Calculations on triclinic CsK$_2$As$_7$P$_4$ (P$\bar{1}$, #2) with r²SCAN+rVV10 yield a volume of 30 Å³/atom. Calculations on beta-HgI$_2$ with HSE06+D3 yield a volume of 37 Å³/atom. Experimentally, it has a volume of 40.75 Å³/atom (diffraction). With r2SCAN, we obtain for cubic zirconium cadmium oxide (Zr$_3$CdO) (Pm$\bar{3}$m, #221) a volume of 18 Å³/atom. Calculations on cubic Cs-K-Au compound CsKAu$_2$ (Fm$\bar{3}$m, #225) with r2SCAN yield a volume of 35 Å³/atom. With PBEsol, we obtain for orthorhombic Na-Au compound Na$_3$Au (Cmme, #67) a volume of 28 Å³/atom. Calculations on tetragonal strontium beryllium hydride (SrBeH$_4$) (I4$_1$/amd, #141) with r²SCAN+rVV10 yield a volume of 10 Å³/atom. With r2SCAN, we obtain for orthorhombic Y-Cu-In compound Y$_2$Cu$_2$In (Cmmm, #65) a volume of 21 Å³/atom. Calculations on cubic cesium manganese chromium bromide (CsMnCrBr$_6$) (F$\bar{4}$3m, #216) with r²SCAN+U+rVV10 yield a volume of 31 Å³/atom.